1. NaSrAs (space group P6̄2m): r2SCAN+rVV10 average volume per atom 26.7 Å^3/atom [experimental value: volume 27.04 Å³/atom (diffraction)]
2. delta-AuSn (space group P6₃/mmc), Au 4f photoelectron line, reference: gold, in space group 225: DFT (r2SCAN) core-electron binding energy (CEBE) measured from the Fermi level 84.83 eV, core-level shift 0.83 eV, initial-state shift 0.84 eV, final-state screening contribution to the chemical shift -0.02 eV
3. sodium yttrium orthosilicate (space group Pnma): DFT (r2SCAN) highest polar LO phonon frequency 1060 cm-1
4. Sr₂HfZrO₆ (space group Fm3̄m): DFT (r2SCAN) (remark: has imaginary modes; without LO-TO splitting) top zone-centre optical mode 867 cm-1
5. GaSiPS (space group P3m1): r2SCAN+rVV10 Ga root mean square displacement (1D RMSD) at 298 K 0.100 Å, Si root mean square displacement (1D RMSD) at 298 K 0.094 Å, P root mean square displacement (1D RMSD) at 298 K 0.096 Å, S root mean square displacement (1D RMSD) at 298 K 0.100 Å
6. mercury(II) hydroxide fluoride (space group P2₁2₁2₁), temp. 300 K: DFT (r2SCAN) a-axis lattice thermal conductivity of a single 100 nm grain 1.5 W/mK, grain-interior phonon thermal conductivity parallel to b at 100 nm grain size 0.86 W/mK, lattice thermal conductivity along the c axis within a single 100 nm grain 3.5 W/mK
7. Sr2Zn2O2TeS (space group P3m1): DFT (r2SCAN) Sr root mean square displacement (1D RMSD) at 0 K 0.043 Å, Zn root mean square displacement (1D RMSD) at 0 K 0.048 Å, O root mean square displacement (1D RMSD) at 0 K 0.059 Å, Te root mean square displacement (1D RMSD) at 0 K 0.039 Å, S root mean square displacement (1D RMSD) at 0 K 0.053 Å
8. Mg₂ZrO₄ (space group C2/m): DFT (r2SCAN) Frohlich constant for electrons 3.10, polaron binding energy for electrons 242 meV, effective mass of the electron polaron 1.9 m0, hole polaron coupling constant (Froehlich alpha) 3.80, polaronic binding energy of a hole 295 meV, mean longitudinal optical phonon energy 74 meV
9. Cu2CdSiSe2S2 (space group C2): DFT (r2SCAN) (remark: signs depend on the cell's orientation) r32 1.81 pm/V, r43 1.58 pm/V, r12 -1.25 pm/V, r63 1.21 pm/V, r52 1.15 pm/V, r61 -1.02 pm/V
10. PtSO4 (space group P42/m), at 600 K: DFT (r2SCAN) lattice thermal conductivity (kL) 8.9 W/mK, isotopically pure κph 9.0 W/mK, phonon thermal conductivity for a grain size of 100 nm 6.0 W/mK, lattice thermal diffusivity 3.5 mm²/s, volumetric heat capacity at constant volume 2.58 MJ/(m³ K), heat-capacity-weighted mean anharmonic linewidth relative to frequency (%) 2.0
11. KV₅S₈ (space group Cm), temp. 300 K: DFT (r2SCAN) median group velocity vg of the heat carriers in the direction of maximum thermal conductivity 2.2 km s⁻¹, median lifetime of phonons carrying heat along the best-conducting direction 6.3 ps
12. ZnInGeAs3 (space group Cm), at 300 K: r2SCAN+rVV10 frequency ω at which the normalized cumulative κL of 100 nm grains reaches 50% 59 cm-1, frequency ω at which the normalized cumulative κL of 100 nm grains reaches 90% 132 cm-1
13. ReBe₂₂ (space group Fd3̄m): DFT (r2SCAN) (remark: without LO-TO splitting) top zone-centre optical mode 921 cm-1
14. magnesium dimolybdate (space group P2₁): DFT (r2SCAN) n for E ∥ (θ = 59° from z, φ = 180° from x) 1.685, index of refraction for b-polarized light 1.697, n for E ∥ (θ = 31° from z, φ = 0° from x) 1.797
15. Cu3TaTeSe3 (space group R3m), at 300 K: DFT (r2SCAN) 50% thermal conductivity accumulation frequency 31 cm-1, 90% thermal conductivity accumulation frequency 57 cm-1
16. CuInGeS4 (space group I-4): DFT (r2SCAN) ε∞ 6.66, ionic dielectric constant ε_ion 2.78, refraction index 2.58, birefringence Δn 0.019, sub-gap reflectivity R 0.195, electronic polarizability 24.5 Å³ per formula unit